First-principles data

Q: What does rev-vdW-DF2 give for TiSeS4 (P2/m) (-3.6% biaxial strain in the (100) plane)?
A: The average volume per atom is 19.2 Å³/atom.

Q: What does DFT (PBEsol) give for Co₆Pd₂SbSn₃ (Pmm2)?
A: The calculated density is 9.199 g/cm3, the avg. NN distance rNN is 2.525 Å, the length of lattice vector a is 4.284 Å, the b lattice parameter is 5.044 Å, the lattice parameter c is 8.723 Å and the average Co-site bond length (10 nearest neighbors) is 2.548 Å.

Q: What does SCAN give for PbS₂Zn (I4̄2d) (remark: doubtful: it includes the strain energy of another functional's geometry)?
A: The enthalpy of formation is -0.64 eV per atom.

Q: What does SevenNet-l3i5 (machine-learned potential) give for beta-O₃Te (shear strain of +2.25% between the [11̄00] and [112̄0] directions)?
A: The E_strain is 1.891 meV per atom and the shearing stress is 2.216 GPa.

Task: estimate the SevenNet-l3i5+D3(BJ) (machine-learned potential) result for LaTaO4 (Cmc21) (+2.25% shear strain between [001] and [100]).
Answer: E_strain 1.963 meV per atom and shearing stress 2.039 GPa

Q: What does DFT (PBEsol) give for NaLiV2S4 (P-3m1)?
A: The frequency of the lowest Γ-point optical mode (negative values denote imaginary frequencies) is 67.60 cm⁻¹.

Q: What does DFT (PBEsol) give for As₃Pb₂Sb₃SnZn₃ (Cm)?
A: The density of states within about 0.4 eV of the Fermi energy is 0.151 states/eV per atom, the Hill-averaged shear modulus GH is 19.75 GPa, the aggregate Young's modulus Y (VRH) is 51.93 GPa, the Hill-averaged Poisson ratio is 0.315, the aggregate compressional wave velocity VP is 3.373 km s⁻¹ and the transverse elastic wave velocity in the polycrystal is 1.754 km s⁻¹.

Q: What does r2SCAN meta-GGA give for Pd₅Zn₃ (Cmmm) (biaxial ε∥ = +3%, (010) plane)?
A: The maximum first-shell bond length around palladium is 3.086 Å and the out-of-plane strain normal to (010) is -3.606 %.

Task: estimate the MACE-MPA-0 (machine-learned potential) result for AlScSeTe₃Zn (P1).
Answer: Hill-averaged shear modulus GH 12.45 GPa, aggregate Young's modulus Y (VRH) 32.32 GPa, Hill-averaged Poisson ratio 0.298, aggregate compressional wave velocity VP 3.118 km s⁻¹, transverse elastic wave velocity in the polycrystal 1.672 km s⁻¹ and Debye temperature from elastic constants 175.2 K

Task: estimate the DFT (PBEsol) result for Ba₂O₈Si₃ (P2₁) (biaxial ε∥ = +0.75%, (001) plane).
Answer: static dielectric constant ε0 9.6
When unstrained Ba2O8Si3 (P21/c) is measured, the static permittivity is 8.2 (polycrystal, 98.6% dense, Hakki-Coleman resonator).

Q: What does DFT (PBEsol) give for CaF₆Re (R3̄) (uniaxial [0001] strain of -2.4%)?
A: The lattice parameter c is 14.25 Å, the avg. NN distance rNN is 1.988 Å, the min. F–1NN distance is 1.952 Å and the maximum first-shell bond length around fluorine is 1.952 Å.

Q: What does HSE06 hybrid DFT give for ordered CuAl₀.₅Ga₀.₅S₀.₅Se₁.₅ (P1)?
A: The calculated band-gap energy is 1.99 eV.

Task: estimate the r²SCAN+D3(BJ) result for wurtzite InSb (shear strain of +1.12% between the [112̄0] and [0001] directions).
Answer: E_strain 0.236 meV per atom and shearing stress 0.199 GPa

Task: estimate the DFT (PBEsol) result for HfMnSb₂ (P3̄m1).
Answer: average volume per atom 21.3 Å³/atom

Task: estimate the HSE06 hybrid DFT result for ordered Hg₀.₅Cd₀.₅S₀.₅Se₀.₅ (Cm).
Answer: calculated Eg^dir 0.915 eV

Q: What does DFT-LDA give for CoO₆PSr₂ (Fm3̄m)?
A: The density of states within about 0.2 eV of the Fermi energy is 0.365 states/eV per atom, the spin polarization near the Fermi level is -99.69 % and the largest single-site spin moment (m_max) is 2.759 μ_B.

Q: What does DFT-LDA give for Ge₃NiPt₅ (Amm2)?
A: The calculated band-gap energy is 0.00 eV.

Task: estimate the TASK result for Pd12AuSn3 (P4/mmm).
Answer: 589 nm reflectivity 62.64 %, refractive index at 589 nm 2.847, optical extinction coefficient at a wavelength of 589 nm 3.960, refractive index at 193 nm 1.325 and optical extinction coefficient at a wavelength of 193 nm 1.644

Q: What does r2SCAN meta-GGA give for SSeSn (P4/mbm)?
A: The average volume per atom is 24.2 Å³/atom.

Task: estimate the r2SCAN meta-GGA result for CaCdMo₂O₈ (I4̄) (remark: doubtful).
Answer: harmonic average of the effective mass of holes over crystal directions 2.245 m_e

Q: What does MACE-MPA-0 (machine-learned potential) give for Mg₂O₆SrU (R3̄)?
A: The enthalpy of formation is -3.05 eV per atom.

Task: estimate the r²SCAN+rVV10 result for AuNi₂Pt₂Sc (Imm2) (biaxial ε∥ = +1.6%, (001) plane).
Answer: density of states within about 0.2 eV of the Fermi energy 0.734 states/eV per atom, E_strain 6.481 meV per atom and avg. in-plane stress (+ = tension) 4.346 GPa

Q: What does DFT (PBEsol) give for Pt5Zn3 (R-3m)?
A: The enthalpy of formation is -0.39 eV per atom.

Q: What does PET-OMat-S (machine-learned potential) give for Al₅BiN₂P₂ (I4̄m2)?
A: The Hill-averaged shear modulus GH is 20.86 GPa, the aggregate Young's modulus Y (VRH) is 57.87 GPa, the elastic stiffness coefficient c11 is 148.5 GPa, the elastic stiffness coefficient c12 is 63.66 GPa, the elastic stiffness coefficient c13 is 60.58 GPa and the elastic stiffness coefficient c33 is 109.9 GPa.